DFT results

r2SCAN+rVV10 gives a sheet of HfPtS4 in P2/m (2 layers) (remark: doubtful: the cells may differ in a second way, such as a distortion that only some of them made, so their differences needn't come from the stated change) a calculated minimum direct energy gap of 1.388 eV. PBE predicts that a neutral missing Si atom (VSi) (site 3 of 6) in ordered Si0.5Ge0.5 in P1, no. 1 (supercell size: 24 atoms) (remark: doubtful: the cell, or its vacuum, may be too small for this result) has a mean radial displacement of the defect's first coordination shell (positive outward) of 0.216 Å and a largest host-atom relaxation distance of 0.875 Å. PBEsol gives a (100) slab of ordered Ni2Ge0.5Si0.5 in Pmn21, no. 31 (thickness t = 3.7 Å) a work function φ of 4.81 eV. r2SCAN+SOC gives the (110) surface of PbBi in P4/mmm (7.5 Å film) (remark: doubtful) an electronic DOS in a window of about ±0.2 eV centered on the Fermi energy of 0.551 states/eV per atom. rVV10 gives a nanosheet of tin monoxide (SnO) in Pnma, no. 62 (3-layer) a mean distance to the closest neighbouring atom of 2.163 Å, a separation of the outermost nuclei along the surface normal of 14.56 Å and a mean interlayer distance of 5.935 Å. PBEsol predicts that the (001) surface of pyrite-type OsS2 in Pa-3 (8.4 Å film) has a surface formation energy of 1.64 J m-2. r2SCAN predicts that TiTaSi4 in C2/m, no. 12 has an electronic DOS in a window of about ±0.4 eV centered on the Fermi energy of 0.377 states/eV per atom. PET-OMat-S (machine-learned potential) predicts that CoCu2 in I4/mmm, no. 139 has an elastic constant C44 of 88.07 GPa, a Poisson's ratio (Hill) of 0.346, a polycrystalline longitudinal sound velocity of 5.107 km/s, a transverse acoustic velocity v_T in polycrystalline form of 2.476 km/s and an elastic-constant Debye temperature T_D of 366.9 K. PET-OMat-S (machine-learned potential) predicts that a (11-20) slab of ordered CdS0.5Se0.5 in R-3m, no. 166 (thickness t = 8.0 Å) has a surface formation energy of 0.42 J m-2. PBEsol predicts that a nanosheet of iron phosphorus trisulfide (FePS3) has an enthalpy of formation of -0.27 eV/atom. PBE+D3(BJ) gives a neutral missing Cl atom (VCl) (site 2 of 2) in CsRbO6Cl2 in R3m, no. 160 (30-atom supercell, referenced to the pure elements) (remark: doubtful: it includes the strain energy of another functional's geometry) an energy of formation of 1.24 eV. PBEsol predicts that a (001)-oriented film of Cu3Al2 (~10 Å slab cut parallel to {103} of the tetragonal parent structure, with Co occupying the outermost Al sites) has a degree of spin polarisation around E_F of -52.46 % and a maximum spin magnetic moment on a single atom of 1.151 μ_B. revTPSS predicts that a (110) slab of ordered InTe0.5S0.5 in Pmn21, no. 31 (thickness t = 7.8 Å) has an E_vac − E_CBM of 4.58 eV. Experimentally, bulk SrSe (NaCl structure, Fm-3m) has a band gap of 3.81 eV (2 K, indirect, X-Gamma). HSE06@PBE predicts that the (110) surface of rock-salt SrSe in Fm-3m (15.4 Å film) has a calculated bandgap energy of 2.75 eV. PBE predicts that dhcp cobalt has a unit-cell parameter a of 2.491 Å and a length of lattice vector c of 8.071 Å. Experimentally, SiO2 (amorphous) has an ionisation energy of 9.4 eV. LDA gives a (001) slab of low cristobalite (silica) (thickness t = 7.0 Å) an IP of 8.41 eV. As measured, PtTe2 (P-3m1) has a volume of 24.43 Å³/atom (diffraction). optB88-vdW predicts that PtTe2 in C2/m has a volume of 27.0 Å³ per atom. PBEsol gives a (010) slab of FeNiB2 in P21/m, no. 11 (thickness t = 4.5 Å) (remark: doubtful) a mean distance to the closest neighbouring atom of 1.921 Å, a vertical distance between the film's topmost and bottommost nuclei of 2.915 Å and a minimum atomic pair distance r_min of 1.767 Å. LAK predicts that a P atom occupying a S lattice site (PS) (next to 3 Sn) in ZrSn3S8 in R-3m, no. 166 (1 out of 16) has a total spin magnetic moment of the cell of 1 μ_B and a maximum spin magnetic moment on a single atom of 0.296 μ_B. PBEsol+D3(BJ) gives the (100) surface of In2AlP2Sb in Imm2 (8.4 Å film) (remark: doubtful: it includes the strain energy of another functional's geometry) a surface formation energy of 0.86 J m-2. PBE gives ordered Sn0.0625Ge0.0625Si0.875 in R3, no. 146 (remark: doubtful: it includes the strain energy of another functional's geometry) a ΔE_mix vs. R3 GeSi7 and R3 SnSi7 of 2.392 meV atom⁻¹. PBE gives a (010) slab of TiTaAl4 in Amm2, no. 38 (thickness t = 9.7 Å) an electronic DOS in a window of about ±0.2 eV centered on the Fermi energy of 0.531 states/eV per atom. PBEsol predicts that Y3InAs2Br6 in Fmmm has an enthalpy of formation of -1.27 eV/atom. PBE gives a (11-20) slab of CrMoCN in P3m1, no. 156 (thickness t = 7.0 Å) (remark: doubtful) a surface formation energy of 2.38 J m-2. r2SCAN gives a Ga atom occupying a Si lattice site (GaSi) (next to 1 Nb, 9 Si, 1 Ta and 3 W) in TaNbWSi6 in P2, no. 3 (1 out of 24) an electronic DOS in a window of about ±0.4 eV centered on the Fermi energy of 0.286 states/eV per atom. PBEsol predicts that a (110) slab of AgCuNiSn in F-43m, no. 216 (thickness t = 4.4 Å) (remark: doubtful) has an electronic DOS in a window of about ±0.2 eV centered on the Fermi energy of 0.691 states/eV per atom. PET-MAD-S 1.6 (machine-learned potential) predicts that a (11-20) slab of calcium magnesium silicide (CaMgSi) in P-6m2, no. 187 (thickness t = 9.1 Å) has a surface formation energy of 1.00 J m-2. PBE predicts that a (10-10) slab of VTaC2 in R-3m, no. 166 (thickness t = 5.3 Å) has a mean distance to the closest neighbouring atom of 1.975 Å, a vertical distance between the film's topmost and bottommost nuclei of 4.267 Å and a minimum atomic pair distance r_min of 1.902 Å. PBE gives a neutral missing Sn atom (VSn) (site 1 of 4) in Pb2Sn4S3Se3 in Pm, no. 6 (24-atom supercell, referenced to the pure elements) an energy of formation of 1.11 eV. PET-OMAD-S (machine-learned potential) gives a neutral Zn-on-Ga antisite defect (ZnGa) in ZrZn2Ga in P4/mmm, no. 123 (32-atom supercell, referenced to the pure elements) an energy of formation of 0.65 eV. LDA predicts that a (11-20) slab of wurtzite magnesium telluride in P63mc, no. 186 (thickness t = 11.5 Å) has an IP of 6.04 eV. PBE+rVV10L gives a nanosheet of ordered InSe0.5S0.5 in R3m, no. 160 (1 ML) a calculated bandgap energy of 1.75 eV.